Simulation summary

Calculations on Ba2AuS2Br in R-3m with SevenNet-0 (machine-learned potential) yield an elastic modulus C11 of 35.28 GPa, an elastic modulus C12 of 28.32 GPa, an elastic modulus C13 of 20.73 GPa, an elastic modulus C33 of 26.02 GPa and an elastic modulus C44 of -0.86 GPa.
Calculations on HgZn5S5Se in P3m1 (-2.4% strain applied along the [0001] axis) with M11 yield a calculated lowest direct bandgap of 6.773 eV and a median energy of optical transitions of 12.05 eV.
With r²SCAN, we obtain for Sr3MgFe2O9 in P-3m1 (using the Ba3MgFe2O9 cell parameters) a net spin moment of 0.00 μB/atom.
Calculations on Ga2Al5As4Bi3 in R3m with PET-OMAD-S (machine-learned potential) yield a shear modulus (VRH average) of 24.69 GPa, a Young's modulus (Voigt–Reuss–Hill average) of 63.93 GPa, an elastic modulus C11 of 85.95 GPa, an elastic modulus C12 of 34.44 GPa, an elastic modulus C13 of 31.50 GPa and an elastic modulus C33 of 101.0 GPa.
Calculations on CaPb2Nb3O9 in P-3m1 with PBEsol+DMFT yield a maximum long-time d-shell magnetic moment in the paramagnetic phase of 0.182 μ_B, a maximum equal-time d-shell moment of 1.492 μ_B and an effective mass enhancement of 1.203.
With r2SCAN-L, we obtain for BaYCuNiO5 in P4mm an atomic volume of 12.2 Å^3/atom.
With rSCAN, we obtain for Mg2MnCdSeTe3 in Pm (remark: not the ground state; doubtful: it includes the strain energy of another functional's geometry) a ΔHf of -0.88 eV per atom.
With PBEsol, we obtain for PdCo3SiGe3 in Cm (-0.8% (100) biaxial strain) an atomic volume of 13.2 Å^3/atom.
With r²SCAN, we obtain for La4InGa3O12 in P-1 an atomic volume of 12.4 Å^3/atom.
With r²SCAN, we obtain for In3AlP3As in Pm (using the In3AlP3Sb cell parameters) an avg. NN distance rNN of 2.523 Å and an As-site bond length averaged over the 4 nearest neighbours of 2.620 Å.
Calculations on LaYO3 in R-3 (-1.5% biaxial strain in the (11-20) plane) with r²SCAN yield an electron effective mass m* of 0.66 m_e.
With PET-MAD-S 1.6 (machine-learned potential), we obtain for LiNbIrAl in P-42m (+1.6% biaxial strain in the (100) plane) an elastic strain energy of 3.321 meV/atom and a ⟨σ∥⟩ (tension positive) of 2.322 GPa.
Calculations on Mn5Si2 in C2/m with PBEsol yield a net spin moment of 0.26 μB/atom.
Calculations on Nb4Ga4BiSb3 in I4mm (on the lattice of Nb4Si4BiSb3) with r²SCAN yield an avg. NN distance rNN of 2.725 Å and a Ga-site bond length averaged over the 8 nearest neighbours of 2.687 Å.
Calculations on B19 TiPt in Pmma (+3% uniaxial strain along [010]) with PBEsol+DMFT yield a calculated E_gap of 0.00 eV.
With PBEsol, we obtain for VCu3 in Pm-3m (remark: without LO-TO splitting) a highest Γ-point phonon frequency of 258 cm-1.
Calculations on PtV2S6 in C2/m with r2SCAN+SOC (remark: doubtful: it includes the strain energy of another functional's geometry) yield a ΔHf of -0.77 eV per atom.
With r2SCAN+SOC, we obtain for Li6TaBiO8 in Fmm2 a calculated E_gap of 2.65 eV.
Calculations on AgC6F5 in Cmcm with rev-vdW-DF2 yield an atomic volume of 12.9 Å^3/atom. In experiments on it, the volume is 13.15 Å³/atom (173 K, diffraction).
Calculations on NiRhPdGa in F-43m (-1% (001) biaxial strain) with TM yield a density of states within about 0.2 eV of the Fermi energy of 0.973 states/eV per atom, a mean Fermi velocity ⟨vF⟩ of 1.890 10⁵ m/s, a spin polarisation of the electronic states near the Fermi level of -74.98 % and a max. atomic spin moment ms of 0.711 μ_B.
Calculations on Hf3Ti3CoSeS in P-6 (-0.8% biaxial strain in the (0001) plane) with PBEsol+DMFT yield a maximum long-time d-shell magnetic moment in the paramagnetic phase of 0.137 μ_B, a maximum equal-time d-shell moment of 1.614 μ_B and an effective mass enhancement of 1.141.
Calculations on Li2MgCdP2 in P-4m2 with PBEsol yield a calculated lowest direct bandgap of 1.457 eV.
With PBEsol, we obtain for Hf4MoWPb2 in P4/mmm (+2% (100) biaxial strain) a density of states within about 0.2 eV of the Fermi energy of 0.533 states/eV per atom and a ⟨σ∥⟩ (tension positive) of 2.570 GPa.
With PBEsol, we obtain for CoPd3Sn4 in P-3m1 a density of states within about 0.2 eV of the Fermi energy of 0.512 states/eV per atom, a shear modulus (VRH average) of 44.93 GPa, a Young's modulus (Voigt–Reuss–Hill average) of 120.6 GPa, an elastic modulus C11 of 164.3 GPa, an elastic modulus C12 of 114.8 GPa and an elastic modulus C13 of 92.53 GPa.
Calculations on BaNa2GeSSe3 in Cm (-1% (001) biaxial strain) with PBEsol yield a hole eff. mass (directional harmonic avg.) of 0.923 m_e, an elastic strain energy of 1.104 meV/atom and a ⟨σ∥⟩ (tension positive) of -0.530 GPa.
With PET-MAD-S 1.6 (machine-learned potential), we obtain for ordered HgSe0.8Te0.2 in R3m (+3% (0001) biaxial strain) an elastic strain energy of 12.75 meV/atom and a ⟨σ∥⟩ (tension positive) of 2.154 GPa.
Calculations on VW7 in P4/mmm with PET-OMat-S (machine-learned potential) yield an elastic modulus C44 of 116.7 GPa, a VRH Poisson's ratio of 0.305, a longitudinal sound velocity vl (polycrystalline) of 5.062 km s⁻¹, a vt (polycrystal) of 2.681 km s⁻¹ and a Debye temperature derived from elastic moduli of 355.3 K.
Calculations on Co6N in P-31m (ISPIN = 1) with PBEsol+SOC yield a density of states within about 0.2 eV of the Fermi energy of 2.463 states/eV per atom and a ΔE vs. the FM-initialized calculation of 126.5 meV per Co atom.
With HSE06, we obtain for α-stannous sulfide a calculated E_gap of 1.45 eV. In experiments on SnS (Pnma), the band gap is 1.1 eV (orthorhombic, approximate).
Calculations on elemental silicon in C2/m with CHGNet 0.3.0 (machine-learned potential) yield an atomic volume of 21.5 Å^3/atom. Experimentally, Si (Fd-3m) has a volume of 20.02 Å³/atom (diffraction).
Calculations on YGaCl6 in R-3 with LMBJ yield a calculated lowest direct bandgap of 4.404 eV.
Calculations on HfZrSiP in P-6m2 with PET-MAD-S 1.6 (machine-learned potential) yield a minimum optical phonon frequency ω_min at the Γ point (imaginary modes negative) of 89.71 cm-1.